* YHfAu4 in P4/mmm: rev-vdW-DF2 atomic volume 19 Å3/atom
* FeGe2 in I4/mcm, under an applied pressure of 9 GPa: DFT-r2SCAN magnetic moment per atom 0.5 Bohr magnetons per atom
* Hf2ZrTa3Mn6 in Cmmm: SevenNet-l3i5 (machine-learned potential) E_f -0.1 eV per atom
* M'-YTaO4: DFT-HSE06 cell length a 5.111 angstrom, unit-cell parameter b 5.475 angstrom, c-axis lattice parameter 5.291 angstrom, crystal density 7.538 g/cm3, avg. NN distance r_NN 1.971 angstrom, conventional-cell β 96.51 °; vs experiment: a = 5.11, c = 5.292 Å (XRD, on the paper's own axes); YTaO4 (M' monoclinic, P2/c): density 7.55 g/cm³ (lightly doped phosphor)
* Fr2KInH2F4 in I4/mmm: DFT-PBEsol (remark: doubtful) hole effective mass (harmonic mean over directions) 6.236 m₀
* GeTiO4 in Cmmm: DFT-PBEsol atomic volume 10 Å3/atom
* MgGa2Ge in P4/mmm: DFT-r2SCAN (remark: doubtful: it relaxed to a cell whose proportions differ from the given one's by over 8%) wavenumber of the lowest-lying optical phonon at the Brillouin zone centre (negative if imaginary) -82.54 1/cm
* Ag2ZnO2 in Ibam: DFT-r2SCAN wavenumber of the lowest-lying optical phonon at the Brillouin zone centre (negative if imaginary) 53.30 1/cm
* InGa3N4 in Pmm2: DFT-HSE06 atomic volume 12 Å3/atom
* alpha-TiPd, +2.4% (100) biaxial strain, out-of-plane dimension fixed: DFT-r2SCAN electronic density of states near the Fermi level (within about 0.2 eV) 1.072 states/eV per atom, mean carrier speed at the Fermi energy 3.048 10⁵ m/s, ΔE vs. the undeformed cell 18.13 meV/atom, mean in-plane normal stress in the tension-positive convention 7.497 GPa
* Ba2Ag3Ga in Pmm2: DFT-HSE06 calculated bandgap energy 0.0 eV
* SrZnInAl2 in Imm2, keeping the SrZnInGa2 lattice: DFT-r2SCAN electronic density of states near the Fermi level (within about 0.2 eV) 0.241 states/eV per atom, Drude plasma energy ħω_p averaged over directions 4.706 eV, orientationally averaged ρλ figure of merit 21.16 10⁻¹⁶ Ω m²
* BiSbGeO5 in Cm, under uniaxial strain of +0.8% in the [001] direction: r2SCAN0 calculated E_g (direct) 4.829 eV, ΔE vs. the undeformed cell 0.358 meV/atom, uniaxial stress (tension positive) 0.951 GPa
* Cr2B in I4/mcm: DFT-HSE06 E_f 0.3 eV per atom
* ordered Ba1.5Sr1.5Zn in Immm: AM05 electronic density of states near the Fermi level (within about 0.4 eV) 1.120 states/eV per atom
* Sn2GeSe3 in P3m1, -1.6% biaxial strain in the (11-20) plane: DFT (LDA) ΔE vs. the undeformed cell 4.303 meV/atom, mean in-plane normal stress in the tension-positive convention -1.606 GPa
* Sn2Sc2Te5 in P-3m1: rVV10 C33 50.94 GPa, C44 15.52 GPa, ν_VRH 0.281
* Ti6Nb4CoPd in I4/mmm, biaxial ε_∥ = +1.5%, (110) plane: DFT-HSE06 (remark: doubtful) ΔE vs. the undeformed cell -1.959 meV/atom
* AlSiS in R-3m: PBEsol on HSE06 bands + SOC 300 K electron mobility averaged over x, y and z 61.54 cm2/V·s, electron mobility in the ab plane at 300 K 68.05 cm2/V·s, average electron mobility μ_e parallel to the strain plane at 300 K 68.05 cm2/V·s, p-type carrier mobility at 300 K (orientational average) 96.22 cm2/V·s, hole mobility within the (001) plane at 300 K 144.3 cm2/V·s, μ_h,c (300 K) 0.000 cm2/V·s
* TaMo3CN3 in P3m1: DFT-HSE06 atomic volume 12 Å3/atom
* B2PAs in P-4m2: PET-OMat-S (machine-learned potential) wavenumber of the lowest-lying optical phonon at the Brillouin zone centre (negative if imaginary) 253.3 1/cm
* Cu3AsSe4 in P-43m: DFT-PBEsol E_f -0.1 eV per atom; vs experiment: Cu3AsSe4 (I-42m): formation enthalpy -150 kJ/mol (at 298 K, by electromotive force measurements)
* Sb2S2Te in R3m: MGGAC calculated E_g (direct) 1.014 eV
* Ba3In2O6 in I4/mmm, under uniaxial strain of -1% in the [110] direction: DFT-HSE06 calculated E_g (direct) 2.885 eV